FeGaSi (space group F-43m), on the lattice of FeGaGe; r2SCAN-L (remark: doubtful: the cells may be in different spin or electronic states, so their differences needn't come from the stated change); total magnetic moment per atom 0.56 μ_B/atom
Al4PtCo3 (space group R3, rhombohedral); PBEsol; total magnetic moment per atom 0.09 μ_B/atom
AlRhCo2 (space group P4/mmm, tetragonal); LDA; total magnetic moment per atom 0.74 μ_B/atom
Al4CuCoTa4 (space group Amm2, orthorhombic); LDA; total magnetic moment per atom 0.01 μ_B/atom
PtCo2Ti (space group P4/mmm, tetragonal), -1.5% biaxial strain in the (001) plane; WC; total magnetic moment per atom 0.45 μ_B/atom
Al3CoIr2Ti3 (space group P-62m, hexagonal); PBEsol; total magnetic moment per atom 0.03 μ_B/atom
ZnTi2 (space group P63/mmc, hexagonal), on the lattice of Ti2Al; AM05; total magnetic moment per atom 0.00 μ_B/atom
AgPtNiZn (space group I-4m2), on the lattice of MgPtNiZn; AM05; total magnetic moment per atom 0.00 μ_B/atom
Ce3NaRb2S6 (space group C2/m, monoclinic); HSE03; total magnetic moment per atom 0.25 μ_B/atom
Mn2Y2CSi2 (space group C2/m, monoclinic), at 1.5 GPa; r2SCAN; total magnetic moment per atom 0.48 μ_B/atom
PdNiCo4Y6 (space group I4/mmm, tetragonal); HSE06; total magnetic moment per atom 0.19 μ_B/atom
VMg3O4 (space group P2/c, monoclinic), -1.2% biaxial strain in the (100) plane; PBEsol; total magnetic moment per atom 0.00 μ_B/atom
Rb4IrO4 (space group C2/m); r2SCAN; total magnetic moment per atom 0.33 μ_B/atom
AlCuCo2 (space group Fmmm, orthorhombic); WC; total magnetic moment per atom 0.53 μ_B/atom
Sr2MnSnO6 (space group I4/m), +1.2% biaxial strain in the (001) plane; HSE06; total magnetic moment per atom 0.30 μ_B/atom
CsCl-type PdMn, -1.2% biaxial strain in the (001) plane; PBEsol (remark: not the ground state); total magnetic moment per atom 2.20 μ_B/atom
Pd5Co4 (space group I4/mmm, tetragonal); r2SCAN; total magnetic moment per atom 1.06 μ_B/atom
MnAg2SbS4 (space group I-42m, tetragonal); LDA; total magnetic moment per atom 0.51 μ_B/atom
YMoGa (space group P4/nmm); r2SCAN; total magnetic moment per atom 0.22 μ_B/atom
InCr2Sc6S3 (space group C2/m, monoclinic); PBEsol (remark: not the ground state); total magnetic moment per atom 0.65 μ_B/atom
Pt2FeZr (space group C2/m, monoclinic); HSE06; total magnetic moment per atom 0.62 μ_B/atom
Mn5Mg2STe6 (space group R3m, rhombohedral), on the lattice of Mg2Zn5STe6; PBEsol; total magnetic moment per atom 1.74 μ_B/atom
Mn3PtC (space group P-4m2); PBEsol; total magnetic moment per atom 0.00 μ_B/atom
VAlCl6 (space group R-3, rhombohedral); SCAN; total magnetic moment per atom 0.25 μ_B/atom
Zr2VSe2S4 (space group C2/m, monoclinic); r2SCAN+D3(BJ); total magnetic moment per atom 0.11 μ_B/atom
Y4MnFeZn2C2 (space group I4/mmm); HSE06; total magnetic moment per atom 0.58 μ_B/atom
Ga2NiFe5 (space group I4/mmm, tetragonal), -3% biaxial strain in the (100) plane, other dimensions held; r2SCAN; total magnetic moment per atom 1.54 μ_B/atom
CoTiGe (space group P-62m, hexagonal), -3.6% uniaxial strain along [11-20], other dimensions held; r2SCAN; total magnetic moment per atom 0.16 μ_B/atom
MnFe2Co3 (space group P2/m); TASK; total magnetic moment per atom 2.32 μ_B/atom
K2CoF2Br2 (space group C2/m), -1% biaxial strain in the (001) plane; r2SCAN; total magnetic moment per atom 0.43 μ_B/atom
Ir2Ni (space group P-3m1, trigonal); r2SCAN+rVV10; total magnetic moment per atom 0.19 μ_B/atom
MnGaGe (space group P4/nmm), -2.4% uniaxial strain along [100], other dimensions held; r2SCAN; total magnetic moment per atom 0.97 μ_B/atom [experimental value: unstrained MnGaGe (P4/nmm): net moment 0.553 μB/atom (at 4.2 K, from the saturation magnetisation)]